## diamond cubic Si in Fd-3m
GW (G₀W₀@LDA) results
computed band gap: 1.2 eV
experimental value: band gap = 1.12 eV (diamond cubic, 300 K, absorptance spectroscopy with Tauc analysis)

## C54-TiSi₂, ε_[100] = -1.2%, uniaxial
DFT-LDA results
DOS near EF (about ±0.2 eV): 0.361 states/eV per atom
E(ε) − E(0): 2.282 meV per atom
σ (uniaxial, tension positive): -4.066 GPa

## Sc4InN5 in I4/m
HSE03 results
computed direct gap Eg,dir: 2.384 eV

## Al₄P₂AsSb in Pmm2, orthorhombic, under an applied pressure of 3 GPa
GLLB-SC results
computed direct gap Eg,dir: 1.262 eV

## Ni₆TiGe₃Si₃ in P6̄m2, hexagonal
GGA-PBEsol results
DOS near EF (about ±0.4 eV): 0.605 states/eV per atom
spin polarisation near the Fermi level: -1.32 %
max. atomic spin moment ms: 0.239 μB

## WPbS₂Se₂ in P2/m, monoclinic
rev-vdW-DF2 results
volume per atom: 23 A^3/atom

## MnTiSi₂ in P2₁, monoclinic, ε_[001] = +1%, uniaxial
r2SCAN meta-GGA results
total magnetic moment per atom: 0.3 μ_B/atom

## ordered Ge₀.₁₂₅Si₀.₈₇₅ in R3, rhombohedral, -4.5% equibiaxial strain in (0001), other strain components zero
PET-OMat-S (machine-learned potential) results
E(ε) − E(0): 50.31 meV per atom
average in-plane stress (σxx + σyy)/2 (tensile > 0): -10.33 GPa

## wurtzite InP in P63mc
HSE06 hybrid DFT results
computed direct gap Eg,dir: 1.318 eV
experimental value: InP (P63mc): band gap = 1.42 eV (nanostructure, 300 K, photoluminescence)

## HfTiO4 in P-4m2, at 9 GPa
DFT-LDA results
remark: doubtful
orientationally averaged effective hole mass (harmonic average): 1.355 mₑ

## VMoC₂ in R3̄m, rhombohedral
DFT-LDA results
DOS near EF (about ±0.2 eV): 0.545 states/eV per atom
average vF: 5.225 10⁵ m/s

## CoCsCl₃ in P6₃/mmc, hexagonal
GGA-PBEsol results
total magnetic moment per atom: 0.6 μ_B/atom

## CoPd3Ni2Si3 in I-4m2
SevenNet-l3i5 (machine-learned potential) results
remark: without LO-TO splitting
highest phonon wavenumber at q = 0 (without LO–TO splitting): 276 cm⁻¹

## rhombohedral Sb in R3̄m, rhombohedral, strained +6.75% in shear between [0001] and [11̄00]
GGA-PBEsol results
remark: doubtful: the k-mesh, or the interpolation on it, may be too coarse
DOS near EF (about ±0.2 eV): 0.141 states/eV per atom

## MnHgLiF₆ in C2/c, monoclinic
PBE+U results
formation energy from the elements: -2.5 eV per atom

## AuCs₃S in P6₃/mmc, hexagonal
GGA-PBE results
remark: doubtful: it includes the strain energy of another functional's geometry
formation energy from the elements: -0.6 eV per atom

## hcp Os, under an applied pressure of 5 GPa
r2SCAN meta-GGA results
volume per atom: 14 A^3/atom
experimental value: Os (P63/mmc) at ambient pressure: volume = 13.98 Å³/atom (diffraction)

## WMoIrPt in Pmm2
MACE-MPA-0 (machine-learned potential) results
formation energy from the elements: -0.3 eV per atom

## BiSbS₃, free-standing 2D crystal
GGA-PBE results
computed direct gap Eg,dir: 1.243 eV

## CaZn3O4 in Amm2
SevenNet-l3i5 (machine-learned potential) results
lowest optical-branch frequency at the BZ center (negative for an imaginary mode): 44.91 cm⁻¹

## Cd₂Zr in I4/mmm, tetragonal
GGA-PBEsol results
lowest optical-branch frequency at the BZ center (negative for an imaginary mode): 96.03 cm⁻¹

## PbSnSi₄Ge₆ in C222, orthorhombic
DFT-LDA results
volume per atom: 24 A^3/atom

## AlScGa₂O₆ in P1, triclinic, (100)-plane biaxial strain: +0.5%
GGA-PBEsol results
E(ε) − E(0): 0.365 meV per atom
average in-plane stress (σxx + σyy)/2 (tensile > 0): 1.036 GPa

## AgHF₂ in R3̄m, rhombohedral, at the lattice parameters of NaHF₂
GGA-PBEsol results
remark: doubtful
orientationally averaged electronic relative permittivity εr,∞: 2.696